| compound | space group | system | method | volume [Å3/atom] | lab value |
|---|---|---|---|---|---|
| Ca2NiN2 | C2/m | +0.5% uniaxial strain along [010] | HISS | 15.2 | unstrained Ca2NiN2 (I4/mmm): volume 15.56 Å³/atom (297 K, diffraction) |
| K₂HgSiTe₄ | P4₂/mcm, #132 | ordered P4̄2m structure with 0% unlike-atom pairs | DFT (PBEsol) | 30.6 | - |
| In₃S₄ | Cmmm, #65 | -1% [010] uniaxial strain | DFT (PBEsol) | 22.2 | unstrained In3S4 (Fd-3m): volume 22.02 Å³/atom (diffraction) |
| HgBi2O4 | C2/m | - | MACE-MPA-0 (machine-learned potential) | 20.1 | - |
| CoCuAl | I4mm, #107 | -1.5% [100] uniaxial strain | PET-OMat-S (machine-learned potential) | 11.9 | - |
| Li₂RaGeSe₄ | I4̄2m, #121 | -1.6% [100] uniaxial strain | DFT (PBEsol) | 25.8 | - |
| Ba₂MnZnO₂SeS | P3m1, #156 | non-spin-polarized | DFT (PBEsol) | 20.4 | - |
| Ni₄GeSi | P4/mmm, #123 | - | DFT (PBEsol) | 12.6 | - |